Computed values

DFT (PBE) run on SrPbTi2O6 (space group P4mm, No. 99), external pressure of 2.5 GPa finished: lattice constant a = 5.541 Å, lattice constant c = 4.046 Å, density = 6.504 g/cm³, mean distance to the nearest neighbour = 2.041 Å, shortest distance from Ti to its first shell of neighbours = 1.823 Å, longest distance from Ti to its first shell of neighbours = 1.971 Å
DFT (PBEsol) run on hexagonal MoP, -2.4% (0001) biaxial strain finished: density of states within about 0.2 eV of the Fermi level = 0.348 states/eV per atom, mean Fermi velocity = 6.850 10⁵ m/s, energy relative to the unstrained cell = 21.11 meV/atom, mean in-plane stress, positive in tension = -10.07 GPa
DFT (PBEsol) run on ordered Si0.5Ge0.5 (space group R3m, No. 160), -0.5% (11-20) biaxial strain finished: hole mass (harmonic mean over directions) = 0.128 m_e, energy relative to the unstrained cell = 0.616 meV/atom, mean in-plane stress, positive in tension = -0.931 GPa
MACE-MPA-0 (machine-learned potential) run on zinc-blende CdSe, uniaxial strain ε = +1% along [110] finished: volume = 30.4 Å³/atom; vs experiment: unstrained CdSe (P63mc): volume 28.05 Å³/atom (diffraction)
DFT-LDA run on AgAl (space group R-3m), started as CuPt type finished: density of states within about 0.2 eV of the Fermi level = 0.350 states/eV per atom
DFT (PBE) run on GeSiO4 (space group P2/c), +2% biaxial strain in the (001) plane, other dimensions held (remark: doubtful) finished: energy relative to the unstrained cell = 10.95 meV/atom
DFT (PBE) run on Pt3Pb2TeS (space group R3m, No. 160), -0.75% (0001) biaxial strain finished: strain normal to the (0001) plane = 0.757 %
DFT (PBEsol) run on K3ClI2 (space group P-3m1, No. 164) finished: elastic Debye temperature = 153.2 K